Simulation summary

Compound & Symmetry & Case & Method & Remark & Result & expt. \\
\hline
ordered Ge$_{0.5}$Si$_{0.5}$O$_2$ & P6$_3$mc & at a pressure of 5 GPa & HSE06@PBE & - & computed lowest direct bandgap 6.332 eV & - \\
CsCl-type MgAu & - & - & rVV10 & - & volume 18 Å^3/atom & volume 17.48 Å³/atom (diffraction) \\
wurtzite GaN & P63mc & -0.75% biaxial strain in the (0001) plane & HSE06@PBE & - & computed lowest direct bandgap 3.260 eV & unstrained GaN (wurtzite, P63mc): band gap 3.4 eV (at Γ) \\
PtS2 & P63mc & on the lattice of SnS2 & PBE+D3(BJ) & doubtful & average ε$_∞$ 11.53 & - \\
Al$_2$CoRu & Fm$\bar{3}$m & - & PW91 & - & computed band gap E$_g$ 0.0 eV & - \\
GaSbN$_2$ & P3m1 & keeping the GaAlN$_2$ lattice & PBE+D3 & - & density of states within about 0.2 eV of the Fermi energy 0.299 states/eV per atom; Fermi-surface average of v$_F$ 4.346 10⁵ m/s & - \\
TiPbBa$_2$O$_6$ & P4/mmm & at a pressure of 8 GPa & DFT-PBE & - & unit-cell edge length a 5.789 Å; c-axis lattice parameter 4.129 Å; volumetric mass density 7.508 g/cm³; average nearest-neighbor distance 2.171 Å; average nearest-neighbor distance at the 6-coordinate Pb site 2.120 Å & - \\
GaIn$_2$AlAs$_4$ & P$\bar{4}$2m & ε_[001] = -0.8%, uniaxial & SevenNet-l3i5 (machine-learned potential) & - & volume 27 Å^3/atom & - \\